[r2SCAN meta-GGA] Ga3Hf5 in #193, biaxially strained by +0.8% in the (0001) plane: volume = 19.6 Å³/atom; vs experimental value: unstrained Ga3Hf5 (P63/mcm): volume 19.48 Å³/atom (diffraction)